Calculated properties

Task: estimate the PET-MAD-S 1.6 (machine-learned potential) result for BaP3 [P2_1/c].
Answer: E_f -0.82 eV per atom

Q: What does DFT-r2SCAN give for BaMg2PAs [P3m1]?
A: The volume per atom is 26.0 A^3/atom.

Q: What does r2SCAN0 give for GaAl2N3 [P3m1] (-3% [0001] uniaxial strain)?
A: The calculated energy band gap is 5.48 eV.
Experiment gives GaAl2N3 (alloy, P63mc) a band gap of 4.87 eV (film, optical transmittance and reflectance).

Task: estimate the DFT-PBEsol result for HfTaNb [P3m1].
Answer: stiffness matrix element C13 109.4 GPa, stiffness matrix element C33 248.2 GPa, stiffness matrix element C44 53.52 GPa, free-carrier plasma energy averaged over all directions 5.067 eV, ab-plane unscreened plasma frequency 4.539 eV and ω_p ∥ c 5.984 eV

Task: estimate the DFT-PBEsol result for Li2YScSe2S2 [P2/m].
Answer: ⟨ε_∞⟩ 7.233 and isotropically averaged refractive index n(λ → ∞) 2.689

Task: estimate the ωB97X result for SbN9 [R-3].
Answer: calculated energy band gap 8.13 eV

Task: estimate the PET-OMat-S (machine-learned potential) result for MgSnAsP [I2_12_12_1].
Answer: softest optical mode frequency at q = 0 (negative if unstable) 74.45 cm⁻¹

Q: What does DFT (LDA) give for LuTa2Ge2 [I4/mmm]?
A: The volume per atom is 18.3 A^3/atom.

Task: estimate the PBEsol+D3(BJ) result for H3S2 [P1] (pressurized to 1.5 GPa).
Answer: calculated energy band gap 2.49 eV

Q: What does DFT-PBEsol give for Mg3ZnO2S2 [Pmm2]?
A: The average electron effective mass is 0.29 m₀.

Q: What does SevenNet-l3i5 (machine-learned potential) give for L12 ZrAl3 [Pm-3m]?
A: The softest optical mode frequency at q = 0 (negative if unstable) is 152.1 cm⁻¹.

Task: estimate the DFT-PBEsol result for TiMo5AlAg [Pmm2].
Answer: DOS within ~0.2 eV of E_F 0.945 states/eV per atom, Voigt–Reuss–Hill shear modulus 88.40 GPa, modulus of elasticity (Hill average) 233.7 GPa, VRH Poisson's ratio 0.322, longitudinal acoustic velocity (polycrystalline average) 6.115 km/s and transverse elastic wave velocity in the polycrystal 3.136 km/s

Task: estimate the HSEsol result for Y2Au2Te [P-6m2].
Answer: DOS within ~0.2 eV of E_F 0.669 states/eV per atom

Task: estimate the DFT-PBEsol result for AgHg2TlSe2S2 [Cm].
Answer: E_f -0.15 eV per atom

Q: What does DFT-PBEsol give for YTi2Fe3 [P4/mmm] (remark: without LO-TO splitting)?
A: The top zone-centre optical mode is 352 cm⁻¹.

Task: estimate the DFT-r2SCAN result for CsPSSe2 [Immm] (-0.8% [100] uniaxial strain).
Answer: softest optical mode frequency at q = 0 (negative if unstable) 28.14 cm⁻¹